Calculated properties

[MACE-MPA-0+D3(BJ) (machine-learned potential)] cubic CaZrO₃ in Pm-3m, initial space group Cmmm: volume = 14.2 Å³ per atom [measured: volume 12.99 Å³/atom (diffraction)]
[GFN1-xTB (tight binding)] Sn4Ge9Si3 in P3m1, +3% uniaxial strain along [0001]: volume = 26.0 Å³ per atom
[DFT-r2SCAN] NbAs in P6₃mc: volume = 21.4 Å³ per atom [measured: NbAs (I41md): volume 17.39 Å³/atom (diffraction)]
[DFT-PBEsol] Ni, -0.75% equibiaxial strain in (111): volume = 10.3 Å³ per atom [measured: unstrained Ni (Fm-3m): volume 10.94 Å³/atom (293 K, diffraction)]
[MACE-MPA-0 (machine-learned potential)] FeCoNi in P2/m, ε_[001] = +1.6%, uniaxial: volume = 11.5 Å³ per atom
[DFT-PBE] PdNi₃Si₄ in Pm, +2% equibiaxial strain in (100): volume = 13.2 Å³ per atom
[MACE-MPA-0 (machine-learned potential)] LaCeH₆ in R-3m, +1.5% equibiaxial strain in (11-20): volume = 10.6 Å³ per atom
[EAM (force field)] FeCoPdNi in Pmmm, +1.5% equibiaxial strain in (100): volume = 12.4 Å³ per atom
[DFT-r2SCAN] In₂AlN₃ in Immm: volume = 11.3 Å³ per atom
[DFT (LDA)] Na₂TiMoO₆ in R3, +3% equibiaxial strain in (0001): volume = 11.3 Å³ per atom
[DFT-PBE] Al₄PAs₃ in Amm2: volume = 22.9 Å³ per atom
[PET-MAD-S 1.6 (machine-learned potential)] FeAs₂ in Pnnm: volume = 15.0 Å³ per atom [measured: volume 15.24 Å³/atom (diffraction)]
[DFT-PBEsol] CaZn₂Cu₃ in Cmmm: volume = 15.4 Å³ per atom
[PET-OMat-S (machine-learned potential)] Ir₂Co₃AgAl₆ in P-3m1: volume = 13.2 Å³ per atom
[DFT-PBE] SnZnS₂ in P4/mmm: volume = 19.1 Å³ per atom
[SevenNet-l3i5+D3(BJ) (machine-learned potential)] NaCaBO3 in C2/c: volume = 12.2 Å³ per atom